First-principles data

LDA gives Zn4Se2STe (space group Pm) an energy of mixing from Zn4Se3Te and Zn4S3Te in the Pmm2 structure of 2.462 meV/atom, a shear modulus (Hill average) of 17.06 GPa, a Young's modulus (Hill average) of 41.94 GPa, a highest zone-centre vibration of the computed cell of 300.2 cm⁻¹ and a Poisson's ratio (Hill average) of 0.229.
HSE06 gives Rb2MoCl4Br2 (space group I4/mmm) (on the lattice of Cs2MoCl4Br2) a largest spin moment on one atom of 1.525 μB.
vdW-DF-cx predicts that HfSnPt2Se8 (hafnium tin platinum selenide) (space group P2/m) (-1.2% uniaxial strain along [100]) has an energy relative to the unstrained cell of 0.923 meV/atom and a uniaxial stress, positive in tension of -1.036 GPa.
SCAN+rVV10 predicts that Sc2GeSb2Te7 (space group P-3m1) (+1% biaxial strain in the (0001) plane) has a calculated band gap of 0.42 eV.
PBEsol gives LiAu2ZnAl (space group P3m1) a density of states within about 0.2 eV of the Fermi level of 0.319 states/eV per atom, a shear modulus (Hill average) of 32.78 GPa, a Young's modulus (Hill average) of 87.69 GPa, an elastic constant C11 of 118.7 GPa, an elastic constant C12 of 54.91 GPa and an elastic constant C13 of 68.99 GPa.
In the lab, unstrained YN (Fm-3m) shows a band gap of 1.5 eV. QSGW predicts that B1 yttrium mononitride (-1.5% uniaxial strain along [001]) has a calculated band gap of 1.26 eV.
PBEsol predicts that InCu3S2 (indium copper sulfide) (space group C2/m) has a formation energy of -0.19 eV per atom.
LDA (VWN) gives ZnCdSe2 (zinc cadmium selenide) (space group P4/mmm) a density of states within about 0.2 eV of the Fermi level of 0.348 states/eV per atom and a mean Fermi velocity of 4.161 10⁵ m/s.
r2SCAN predicts that RhIn2 (space group Fm-3m) (on the lattice of AuIn2) has a mean distance to the nearest neighbour of 2.843 Å and a mean distance from the Rh site to its 8 nearest neighbours of 2.843 Å.
PET-OMat-S (machine-learned potential) gives Pb2OSe (space group I-42d) (remark: doubtful: it relaxed to a cell whose proportions differ from the given one's by over 8%) a lowest optical phonon at the zone centre (negative if imaginary) of -68.27 cm⁻¹.
PBEsol predicts that Sr2La2O2Te3 (space group C2/m) has a volume of 28.5 Å³ per atom.
HSE12 gives Ti2Zr2N (titanium zirconium nitride) (space group P4/mmm) a density of states within about 0.4 eV of the Fermi level of 0.569 states/eV per atom.
PBEsol gives CdZnAl4O8 (cadmium zinc aluminum oxide) (space group F-43m) (remark: without LO-TO splitting) a highest zone-center phonon of 810 cm⁻¹.
r2SCAN gives the Mg-Sc-Ir-Ni compound MgScIrNi (space group F-43m) a density of 8.717 g/cm³, a mean distance to the nearest neighbour of 2.706 Å, a lattice constant a of 6.248 Å and a mean distance from the Ni site to its 8 nearest neighbours of 2.706 Å.
LDA gives Y3Zn (space group P4/mmm) a volume of 25.1 Å³ per atom.
LDA predicts that Ga3BP4 (space group P-4m2) (+0.75% biaxial strain in the (001) plane) has a volume of 17.8 Å³ per atom.
As measured, unstrained ZnGa2GeN4 (alloy, P63mc) has a band gap of 3.02 eV. r2SCAN predicts that ZnGa2GeN4 (space group I-42m) (+3% biaxial strain in the (001) plane) has a calculated band gap of 1.78 eV.
vdW-DF3-opt1 predicts that TiSn2S4Se2 (space group P-3m1) (remark: doubtful: the gap is so narrow that the bands may be inverted) has an electron effective mass of 0.75 electron masses.
PBEsol gives BaCa3O4 (space group P63/mmc) a volume of 15.5 Å³ per atom.
PBEsol predicts that Li2AgBiBr6 (lithium silver bismuth bromide) (space group R3) has a volume of 26.5 Å³ per atom.
When unstrained HfO2 (monoclinic, P21/c) is measured, the smallest direct gap is 5.61 eV (powder, 300 K, diffuse reflectance). LDA predicts that anatase hafnium dioxide (-2% uniaxial strain along [001]) has a calculated smallest direct gap of 4.417 eV.
r2SCAN predicts that Mg3Zn2O5 (magnesium zinc oxide) (space group C2/m) (+0.75% biaxial strain in the (010) plane) has an energy relative to the unstrained cell of 1.232 meV/atom and a mean in-plane stress, positive in tension of 2.757 GPa.
Measurements on unstrained GaSb (zincblende, F-43m) find a band gap of 0.7 eV (300 K). HSE06 gives gallium(III) antimonide (GaSb) (+1.6% biaxial strain in the (111) plane) a calculated smallest direct gap of 0.516 eV.
PBEsol gives Cs3Au2I (cesium gold iodide) (space group Immm) (-2% uniaxial strain along [001]) (remark: without LO-TO splitting) a highest zone-center phonon of 85 cm⁻¹.